K2BaV4N8 (P4mm) by r²SCAN => E_form -0.97 eV atom⁻¹
Ba₂Ca(O₂)₃ (C2/m, No. 12) by r2SCAN+rVV10 => E_form -2.13 eV atom⁻¹
MgPtGe (Pnma) by r²SCAN => E_form -0.64 eV atom⁻¹
GaSbO4 (Cmmm) by optB86b-vdW => E_form -1.71 eV atom⁻¹
Gd₃O₄I (R-3m, No. 166) by BEEF-vdW => E_form -3.14 eV atom⁻¹
NbIO₆ (P312, No. 149) by r2SCAN+D4 => E_form -1.22 eV atom⁻¹
LiAl(CO₃)₂ (R-3, No. 148) by HSE06 => E_form -2.01 eV atom⁻¹
ThTe₃ (P2₁/m, No. 11) by r2SCAN+rVV10 => E_form -1.14 eV atom⁻¹
SrMg2Bi2 (P-3m1) by r²SCAN => E_form -0.76 eV atom⁻¹
BaTi₂Al₂₀ (Fd-3m, No. 227) by r²SCAN => E_form -0.17 eV atom⁻¹
NbCu₂Si₂ (I4/mmm, No. 139) by r²SCAN => E_form -0.17 eV atom⁻¹
CaGeCl₆ (P312, No. 149) by vdW-DF-cx => E_form -1.53 eV atom⁻¹
antifluorite K₂Se (Fm-3m, No. 225) by r2SCAN+rVV10 => E_form -1.29 eV atom⁻¹ [lab value: formation enthalpy = -394 kJ/mol (298 K, thermochemical tables)]
BaNiGe (Pnma, No. 62) by r²SCAN => E_form -0.55 eV atom⁻¹
ScAlCS (P6₃mc, No. 186) by r2SCAN+rVV10 => E_form -1.11 eV atom⁻¹
PbTiF₆ (R-3, No. 148) by r²SCAN => E_form -3.29 eV atom⁻¹